crystal  space group  case  measured  theory  remark  calculated smallest direct gap [eV]
zinc-blende InP  F-43m  (110) surface, 16.7 Å film  bulk InP (F-43m): band gap 1.35 eV (300 K)  HSE06@PBE  -  1.655
In3P2As  Imm2, no. 44  (010) surface, 12.8 Å film  -  HSE06 hybrid DFT  -  1.421
α-alumina  -  (0001) surface, 8.7 Å film  bulk Al2O3 (sapphire, R-3c): band gap 9.0 eV  DFT (PBE)  -  4.697
InGaNAs  P3m1  (11-20) surface, 5.6 Å film  -  DFT (PBEsol)  -  0.785
W2MoS3Se3  Cm  sheet, 2 layers  -  PBE+D3(BJ)  -  1.422
Mg6S3Te2Se  P31m, no. 157  -  -  DFT (PBE)  -  1.952
ordered Sn0.25Ge0.75  C2/m, no. 12  (001) surface, 14.3 Å film, hydrogen-capped  -  vdW-DF  -  0.225
MgSnSb2  R3m, no. 160  (11-20) surface, 4.6 Å film  -  DFT (PBEsol)  -  0.908
WMoS3Se  Pm  sheet, 3 layers  -  optB86b-vdW  -  0.795
In3Se2S  Cm, no. 8  -  -  optB88-vdW  -  0.355
4H-tin disulfide  P63mc, no. 186  -  SnS2 (P-3m1): smallest direct gap 2.88 eV (optical measurement)  HSEsol  -  2.158
alpha-germanium monosulfide  -  -  smallest direct gap 1.59 eV (single crystal, 295 K, photoreflectance)  optB88-vdW  -  1.396
potassium fluoride  Fm-3m, no. 225  (001) surface, 5.3 Å film  bulk KF (Fm-3m): band gap 10.9 eV  HSE06 hybrid DFT  -  6.617
lutetium fluoride  P-3m1, no. 164  (10-10) surface, 13.4 Å film  -  DFT (PBEsol)  -  6.596
cubic SrF2  Fm-3m  (110) surface, 4.1 Å film  -  r2SCAN meta-GGA  -  6.652
ordered Hg0.5Cd0.5Se  P3m1, no. 156  (11-20) surface, 6.6 Å film  -  RPBE  -  1.423
GaAlO3  R3c, no. 161  (11-20) surface, 4.9 Å film  GaAlO3 (alloy, R-3c): band gap 6.45 eV (film, XPS energy-loss onset)  HSE06@PBE  -  3.708
orthorhombic tridymite (silica)  C2221, no. 20  (110) surface, 4.3 Å film  bulk SiO2 (P42/mnm): optical gap 8.75 eV (single crystal, 290 K, optical absorption threshold)  WC  -  5.809
MgSnSTe  R3m, no. 160  -  -  DFT (PBE)  doubtful: the gap is so narrow that the bands may be crossed or inverted  0.860
beta-silver aluminate  -  (010) surface, 6.9 Å film  -  HSE06@PBE  -  2.585
1T-hafnium diselenide  P-3m1, no. 164  2D form, 1 layer  bulk HfSe2 (1T, P-3m1): smallest direct gap 2.02 eV (reflectivity)  DFT-LDA  -  1.604
InGaAlAs3  Imm2  (100) surface, 6.2 Å film  -  DFT (PBE)  -  0.801
ordered Hf0.5Ti0.5O2  I41md, no. 109  (110) surface, 4.7 Å film  -  HSEsol  -  5.503
bismuth phosphate  Cmcm, no. 63  (001) surface, 14.4 Å film  -  r2SCAN meta-GGA  -  4.397
hexagonal lithium zinc antimonide  -  (10-10) surface, 15.5 Å film  -  HSE06@PBE  -  1.181
SnSSe  C2/m, no. 12  2D form, 1 layer  -  PBE0@PBE  -  2.589
scheelite-type hafnium germanate  -  (001) surface, 10.6 Å film  -  revPBE  -  3.741
Bi3SbTe6  Cm, no. 8  -  -  PBE0@PBE  -  0.907
GeBiSbTe4  P21/m, no. 11  -  GeBiSbTe4 (trigonal, R-3m): band gap 0.2 eV  rev-vdW-DF2  -  0.371
β-silicon nitride  P63/m, no. 176  (0001) surface, 7.3 Å film  bulk Si3N4 (cubic spinel, Fd-3m): band gap 4.8 eV (powder, soft X-ray absorption and emission spectroscopy)  SCAN  -  2.158
anhydrite II (calcium sulfate)  -  -  -  DFT-LDA  -  6.520
InAs  -  (10-10) film, about 8 Å thick  -  DFT (PBE)  -  0.790